Computed values

[PBEsol] Nb4Ga2GeC in P-3m1: mean atomic volume = 15 A^3/atom
[r2SCAN+rVV10] TaPt in Pm-3m: mean atomic volume = 17 A^3/atom
[LDA] TaPd in P4/nmm, No. 129, +2% strain applied along the [100] axis: mean atomic volume = 16 A^3/atom
[GFN1-xTB (tight binding)] ordered Ge0.5625Si0.4375 in P3m1, No. 156: mean atomic volume = 23 A^3/atom
[SevenNet-l3i5 (machine-learned potential)] V2Pt6B in Fm-3m: mean atomic volume = 15 A^3/atom
[PET-OMAD-S (machine-learned potential)] okayamalite (Ca2B2SiO7), -1% strain applied along the [100] axis: mean atomic volume = 10 A^3/atom [expt.: unstrained Ca2B2SiO7 (P-421m): volume = 10.19 Å³/atom (diffraction)]
[r2SCAN] Ti2Nb2MoNi in P4mm, No. 99, biaxially strained by -3% in the (110) plane: mean atomic volume = 15 A^3/atom
[mBEEF] Cr3Ge in Pm-3n, No. 223, -0.5% strain applied along the [111] axis: mean atomic volume = 11 A^3/atom
[r2SCAN] PtCu3 in P4/nmm, -1.2% biaxial strain in the (001) plane: mean atomic volume = 12 A^3/atom
[HSE06] spinel trinickel tetraselenide, biaxially strained by +0.5% in the (001) plane: mean atomic volume = 17 A^3/atom [expt.: unstrained Ni3Se4 (C2/m): volume = 16.79 Å³/atom (diffraction)]
[HISS] ZrPb in Cmcm, No. 63: mean atomic volume = 24 A^3/atom
[r2SCAN+D3(BJ)] TiVSn2S8 in P2/m, No. 10, biaxially strained by +1% in the (001) plane: mean atomic volume = 21 A^3/atom
[HSE06] CaInSn in P63/mmc, No. 194: mean atomic volume = 27 A^3/atom
[r2SCAN+D4] beta-indium monoselenide in P63/mmc, No. 194, biaxially strained by -2% in the (0001) plane: mean atomic volume = 29 A^3/atom
[PET-OMat-S (machine-learned potential)] ScB6As7 in R3: mean atomic volume = 16 A^3/atom
[HSE06+D3(BJ)] TaPt3S3Se5 in P3m1, No. 156: mean atomic volume = 19 A^3/atom